Simulation summary

CaPd2P2 in #139 (keeping the SrPd2P2 lattice) was studied in PBEsol, where its mean density of states in a window of roughly ±0.2 eV centred on E_F equals 0.374 states/eV per atom. Within rSCAN, fluorite-type titanium(II) hydride is found to have a mean density of states in a window of roughly ±0.2 eV centred on E_F of 0.555 states/eV per atom and a ⟨v_F⟩ of 1.970 10⁵ m/s. Within LAK, Rb2WCl6 in #225 (keeping the Cs2WCl6 lattice) is found to have a mean density of states in a window of roughly ±0.2 eV centred on E_F of 1.440 states/eV per atom. TiMo in #221 was studied in r²SCAN, where its mean density of states in a window of roughly ±0.2 eV centred on E_F equals 1.643 states/eV per atom, its ⟨v_F⟩ equals 4.413 10⁵ m/s, its intraband plasma frequency ω_p (isotropic average) equals 8.741 eV and its directionally averaged resistivity–mean free path product equals 3.640 10⁻¹⁶ Ω m². Within PBEsol, ZrRuNb2N4 in #187 (keeping the ZrTaNb2N4 lattice) (remark: doubtful) is found to have a mean density of states in a window of roughly ±0.2 eV centred on E_F of 0.502 states/eV per atom. B2 ScRu was studied in LDA, where its mean density of states in a window of roughly ±0.2 eV centred on E_F equals 0.906 states/eV per atom and its ⟨v_F⟩ equals 5.310 10⁵ m/s. Within LDA, 3C-metallic silver is found to have a mean density of states in a window of roughly ±0.2 eV centred on E_F of 0.263 states/eV per atom, a ⟨v_F⟩ of 14.19 10⁵ m/s, an intraband plasma frequency ω_p (isotropic average) of 9.213 eV, a directionally averaged resistivity–mean free path product of 8.325 10⁻¹⁶ Ω m², a shear modulus (VRH average) of 39.64 GPa and an E_VRH of 108.5 GPa. When it is measured, the plasma energy is 9.2 eV (Drude fit with constant interband permittivity), the shear modulus is 27 GPa (approximate) and the Young's modulus is 75 GPa (fcc). Ti2TaC2N in #164 was studied in optB88-vdW, where its mean density of states in a window of roughly ±0.2 eV centred on E_F equals 0.349 states/eV per atom. Within revPBE, LaAuGe in #186 (uniaxially strained by +1.6% along [0001], zero transverse strain) (remark: doubtful) is found to have a mean density of states in a window of roughly ±0.2 eV centred on E_F of 0.300 states/eV per atom. Within PBEsol, TaAl3 (tantalum trialuminide) in #123 is found to have a mean density of states in a window of roughly ±0.2 eV centred on E_F of 0.391 states/eV per atom, a ⟨v_F⟩ of 6.092 10⁵ m/s, an intraband plasma frequency ω_p (isotropic average) of 5.699 eV, an intraband plasma energy for polarisation parallel to the basal plane of 6.119 eV, a c-axis Drude plasma frequency of 4.752 eV and a directionally averaged resistivity–mean free path product of 11.36 10⁻¹⁶ Ω m². CoGa3 in P4/mmm was studied in vdW-DF-C09, where its mean density of states in a window of roughly ±0.2 eV centred on E_F equals 0.509 states/eV per atom and its ⟨v_F⟩ equals 5.917 10⁵ m/s. ZrGa2Al in #225 was studied in PBEsol, where its mean density of states in a window of roughly ±0.2 eV centred on E_F equals 0.905 states/eV per atom, its ⟨v_F⟩ equals 4.606 10⁵ m/s, its intraband plasma frequency ω_p (isotropic average) equals 6.236 eV and its directionally averaged resistivity–mean free path product equals 7.737 10⁻¹⁶ Ω m². TaMo2 in I4/mmm was studied in WC, where its mean density of states in a window of roughly ±0.2 eV centred on E_F equals 0.432 states/eV per atom and its ⟨v_F⟩ equals 7.947 10⁵ m/s. rock-salt columbium carbide (pressure: 2.5 GPa) was studied in PBE, where its mean density of states in a window of roughly ±0.2 eV centred on E_F equals 0.369 states/eV per atom and its ⟨v_F⟩ equals 8.087 10⁵ m/s. Within LDA, NaCl-type tin monoarsenide is found to have a mean density of states in a window of roughly ±0.2 eV centred on E_F of 0.307 states/eV per atom and a ⟨v_F⟩ of 15.26 10⁵ m/s. Hf2TiC3 in #71 was studied in r²SCAN, where its mean density of states in a window of roughly ±0.2 eV centred on E_F equals 0.124 states/eV per atom. AlMo3 in P4/mmm was studied in r²SCAN (remark: doubtful), where its mean density of states in a window of roughly ±0.2 eV centred on E_F equals 0.782 states/eV per atom and its ⟨v_F⟩ equals 3.661 10⁵ m/s. Within LDA (VWN), NbP (niobium monophosphide) in #187 is found to have a mean density of states in a window of roughly ±0.2 eV centred on E_F of 0.263 states/eV per atom and a ⟨v_F⟩ of 3.163 10⁵ m/s. AuGa in #198 was studied in LDA, where its mean density of states in a window of roughly ±0.2 eV centred on E_F equals 0.304 states/eV per atom. Within PBEsol, Ta2WN3 in P-6 (on the lattice of Ta2NbN3) is found to have a mean density of states in a window of roughly ±0.2 eV centred on E_F of 0.377 states/eV per atom, an intraband plasma frequency ω_p (isotropic average) of 4.370 eV, an intraband plasma energy for polarisation parallel to the basal plane of 4.553 eV, a c-axis Drude plasma frequency of 3.978 eV, a directionally averaged resistivity–mean free path product of 12.77 10⁻¹⁶ Ω m² and a resistivity–mean free path product in the basal plane of 11.52 10⁻¹⁶ Ω m². Within r²SCAN, HfWN in P3m1 is found to have a mean density of states in a window of roughly ±0.2 eV centred on E_F of 0.304 states/eV per atom, a ⟨v_F⟩ of 6.471 10⁵ m/s, a shear modulus (VRH average) of 134.8 GPa, an E_VRH of 345.1 GPa, an elastic tensor component C11 of 447.8 GPa and an elastic tensor component C12 of 120.6 GPa. TaNb2 in #227 (keeping the TaV2 lattice) was studied in AM05, where its mean density of states in a window of roughly ±0.2 eV centred on E_F equals 0.530 states/eV per atom. Within PBE, WTaC in #160 is found to have a mean density of states in a window of roughly ±0.2 eV centred on E_F of 0.518 states/eV per atom and a ⟨v_F⟩ of 5.013 10⁵ m/s. ordered Hf0.75Zr0.25N in #187 was studied in PBE, where its mean density of states in a window of roughly ±0.2 eV centred on E_F equals 0.259 states/eV per atom. D022 titanium trialuminide (pressure: 6 GPa) was studied in r²SCAN, where its mean density of states in a window of roughly ±0.2 eV centred on E_F equals 0.388 states/eV per atom and its ⟨v_F⟩ equals 5.100 10⁵ m/s. Within r²SCAN, CaF2-type cobalt disilicide is found to have a mean density of states in a window of roughly ±0.2 eV centred on E_F of 0.321 states/eV per atom, a ⟨v_F⟩ of 7.906 10⁵ m/s, an intraband plasma frequency ω_p (isotropic average) of 6.593 eV and a directionally averaged resistivity–mean free path product of 9.235 10⁻¹⁶ Ω m². As measured, it has a plasma energy of 5.8 eV (optical). B2 NiZn was studied in revPBE+SOC, where its mean density of states in a window of roughly ±0.2 eV centred on E_F equals 0.576 states/eV per atom and its ⟨v_F⟩ equals 4.504 10⁵ m/s. Hf2WCN2 in #156 (keeping the Nb2WCN2 lattice) was studied in PW91, where its mean density of states in a window of roughly ±0.2 eV centred on E_F equals 0.450 states/eV per atom. Within r²SCAN, AlB2-type zirconium boride is found to have a mean density of states in a window of roughly ±0.2 eV centred on E_F of 0.095 states/eV per atom, a shear modulus (VRH average) of 239.6 GPa, an E_VRH of 540.9 GPa, an elastic tensor component C11 of 581.3 GPa, an elastic tensor component C12 of 52.33 GPa and an elastic tensor component C13 of 120.4 GPa. In experiments on it, the shear modulus is 220 GPa (ceramic), the Young's modulus is 500 GPa (ceramic, 298 K, hot-pressed, transverse direction, some anisotropy, pulse-echo), the C11 is 567.8 GPa (single crystal, 300 K), the C12 is 56.9 GPa (single crystal, 300 K) and the C13 is 121 GPa (hexagonal). Within r²SCAN, Ti2Li in #139 is found to have a mean density of states in a window of roughly ±0.2 eV centred on E_F of 0.654 states/eV per atom, a ⟨v_F⟩ of 3.280 10⁵ m/s, an intraband plasma frequency ω_p (isotropic average) of 3.433 eV, an intraband plasma energy for polarisation parallel to the basal plane of 3.250 eV, a c-axis Drude plasma frequency of 3.774 eV and a directionally averaged resistivity–mean free path product of 17.08 10⁻¹⁶ Ω m². PdTe2 (palladium ditelluride) in #164 ((0001) plane strained biaxially by -0.8%) was studied in PBEsol, where its mean density of states in a window of roughly ±0.2 eV centred on E_F equals 0.461 states/eV per atom, its ⟨v_F⟩ equals 7.190 10⁵ m/s, its intraband plasma frequency ω_p (isotropic average) equals 5.776 eV, its intraband plasma energy for polarisation parallel to the basal plane equals 5.926 eV, its c-axis Drude plasma frequency equals 5.462 eV and its directionally averaged resistivity–mean free path product equals 12.76 10⁻¹⁶ Ω m². In experiments on PdTe2 (P-3m1), the plasma energy is 4.5 eV (roughly, in the basal plane, at a low temperature, from the optical conductivity's spectral weight, on a single crystal). In experiments on unstrained PdTe2 (P-3m1), the plasma energy is 4.5 eV (in the basal plane, 10 K, infrared reflectivity). SrZn5 in #191 was studied in LDA (VWN), where its mean density of states in a window of roughly ±0.2 eV centred on E_F equals 0.399 states/eV per atom.